DFT results

pyrochlore Pt2Lu2O7 / DFT (PBEsol) / hole mass (harmonic mean over directions) 1.342 m_e / median energy of the optical transitions 5.405 eV
chalcopyrite copper gallium telluride / DFT (PBEsol) / hole mass (harmonic mean over directions) 0.113 m_e; vs experiment: CuGaTe2 (I-42d): hole mass = 0.65 m_e (powder, doped, 300 K, density-of-states mass from measured Seebeck and Hall data)
delafossite silver indium oxide (R-3m), -2% (11-20) biaxial strain / DFT (r2SCAN) / hole mass (harmonic mean over directions) 0.844 m_e / energy relative to the unstrained cell 10.40 meV/atom / mean in-plane stress, positive in tension -5.538 GPa
BiAg2SbO4 (C2) / r2SCAN+D3(BJ) / hole mass (harmonic mean over directions) 1.878 m_e
Cs2CaZn2S4 (C2/m), -1% uniaxial strain along [010] / DFT (PBEsol) (remark: doubtful) / hole mass (harmonic mean over directions) 0.747 m_e
Zn4MgSSe4 (R3m), +1.5% equibiaxial strain in (10-10), other strain components zero / DFT (r2SCAN) / hole mass (harmonic mean over directions) 0.389 m_e / energy relative to the unstrained cell 4.417 meV/atom / mean in-plane stress, positive in tension 2.134 GPa
MgC2 (magnesium acetylide) (P42/mnm), +1.5% equibiaxial strain in (110), other strain components zero / mTASK (remark: doubtful) / hole mass (harmonic mean over directions) 1.367 m_e
In3GaP4 (Amm2), +0.75% biaxial strain in the (001) plane / GLLB-SC / hole mass (harmonic mean over directions) 0.193 m_e
Sn4PdNiOs2Ta4 (I-4), +1.5% (001) biaxial strain / hybrid DFT (HSE06) (remark: doubtful) / hole mass (harmonic mean over directions) 0.801 m_e
C2H3AgClN (P21/m), P = 4.5 GPa / rev-vdW-DF2 (remark: doubtful) / hole mass (harmonic mean over directions) 1.583 m_e
ZnPb5S2Te4 (Cm) / DFT (r2SCAN) (remark: doubtful) / hole mass (harmonic mean over directions) 0.584 m_e
MgGeO3 (magnesium metagermanate) (P21/m), P = 3 GPa / rev-vdW-DF2 (remark: doubtful) / hole mass (harmonic mean over directions) 4.427 m_e